Simulation summary

Crystal	Space group	Case	Method	Remark	Calculated band gap [eV]	expt.
ZrGeTe4	Cmc21	on the r2SCAN+rVV10 structure	evGW0	-	0.84	band gap 0.5 eV (photoresponse onset)
rock-salt calcium telluride	-	on the r2SCAN+rVV10 structure	G0W0 from r2SCAN	-	3.28	optical gap 4.1 eV
inverse spinel copper ferrite	Imma	-	PBE0	-	3.37	-
Y2Mo4O15	P21/c	on the r2SCAN structure	r2SCANh	-	4.58	optical gap 3.5 eV (roughly, from a Tauc plot for an indirect gap, at an unstated temperature, by diffuse reflectance, on a powder)
spinel ZnCr2Se4	-	on the r2SCAN structure	HSE	-	1.19	band gap 1.3 eV (295 K, optical)
Dy2O3 (dysprosia)	Ia-3	on the r2SCAN structure	r2SCAN0	4f levels left out	6.51	band gap 4.9 eV
hexagonal praseodymium(III) oxide	-	-	GGA-PBE	4f levels left out	3.74	band gap 3.8 eV (hexagonal)
CdCl2-type cobalt(II) chloride	R-3m	-	r2SCAN0	-	5.80	optical gap 3.35 eV (single crystal, charge-transfer absorption edge)
α-beryllium oxide	-	-	r2SCAN+D4	-	8.64	band gap 10.6 eV (wurtzite)
delta-NaAsSe2	-	on the r2SCAN+rVV10 structure	HISS	-	1.81	NaAsSe2 (gamma, monoclinic Pc): band gap 1.87 eV (powder, 300 K, diffuse reflectance)
barite-type barium chromate	-	on the r2SCAN structure	an optimally tuned hybrid with spin-orbit coupling	-	5.15	band gap 2.63 eV (powder, UV-visible diffuse reflectance)
Ca2Ge	Pnma	-	PBE0	-	1.34	-
paratellurite (tellurium dioxide)	-	-	r²SCAN	-	3.43	optical gap 3.75 eV (α)
Rb2In2(Te4O10)(TeO3)2	P-1	-	B3LYP	-	4.70	-
rock-salt rubidium iodide	-	on the r2SCAN+rVV10 structure	HSE	-	4.93	band gap 6.1 eV (rocksalt)
Na2In2GeS6	Cc	-	r²SCAN	-	2.81	band gap 3.17 eV (powder, 298 K, UV-vis diffuse reflectance)
double perovskite barium zinc tungstate	-	-	HSE	-	4.59	-
Tb4GaSbS9	Aea2	on the r2SCAN structure	G0W0 from HSE06	4f levels left out	3.69	band gap 2.44 eV (orthorhombic)
wolframite indium tantalate	P2/c	on the r2SCAN structure	PBEsol-1/2	-	5.59	-
La3LuSe6	Pnnm	-	B3LYP	-	1.76	band gap 1.26 eV (powder, diffuse reflectance)
B20 osmium monosilicide	-	on the r2SCAN structure	B3LYP	-	1.49	band gap 0.34 eV (direct)
Cd4P2I3	Pbca	on the r2SCAN+rVV10 structure	HSE	-	2.39	-
Ba2BiInSe5	Cmc21	on the r2SCAN+rVV10 structure	B3LYP	-	2.10	band gap 1.4 eV
rock-salt SnTe	Fm-3m	on the r2SCAN structure	evGW0	-	0.32	band gap 0.18 eV (NaCl type, 300 K)